Simulation summary

With r2SCAN+rVV10, we obtain for Li₂Si₅O₁₁ (#5) a theoretical smallest valence-to-conduction band separation at the same k-point of 6.00 eV.

Calculations on AgZnVO4 (I-4) with r2SCAN meta-GGA yield a mass per unit volume of 4.49 g/cm³, a decomposition energy (negative if stable) of 19 meV atom⁻¹ and a cohesive energy per atom of 4.70 eV/atom.

With r2SCAN meta-GGA, we obtain for Bi2TeF4 (R-3m) an average volume per atom of 17 Å³/atom.

Calculations on the barium gold germanide BaAu₃Ge (#107) with DFT (PBE) yield an enthalpy of formation of -0.5 eV/atom.

Calculations on CaO₂H₂ (#166) with r2SCAN+rVV10 yield a theoretical E_gap of 4.7 eV.

Calculations on the cesium gold phosphide Cs₂AuP (#63) with r2SCAN, of the electrons alone, at long wavelengths yield a Δn of 0.570 and a refractive index of 2.548.

Calculations on the iron antimonide FeSb₂ (#58) with r2SCAN meta-GGA yield an average volume per atom of 21 Å³/atom. In experiments on FeSb2 (Pnnm), the volume is 20.32 Å³/atom (diffraction).

With DFT (PBE), we obtain for the sodium nickel germanide NaNi₂Ge₂ (#139) a mass per unit volume of 5.73 g/cm³, a decomposition energy (negative if stable) of 43 meV atom⁻¹, a cohesive energy per atom of 3.84 eV/atom and a total density of states (TDOS) at EF of 0.53 per eV per atom.